Q: What does M06-SX give for nitrogen (C2221) (at a pressure of 2 GPa)?
A: The theoretical direct band gap is 10.15 eV and the 50th-percentile optical transition energy is 14.44 eV.
Measurements on N2 (Pa-3) find an optical gap of 8.5 eV (film, 6 K, VUV absorption).

Q: What does HSE12 give for wurtzstannite copper zinc silicon selenide (at a pressure of 1 GPa)?
A: The theoretical direct band gap is 2.131 eV and the 50th-percentile optical transition energy is 6.559 eV.
In experiments on Cu2ZnSiSe4 (wurtz-stannite, Pmn21) at ambient pressure, the smallest direct gap is 2.35 eV (300 K).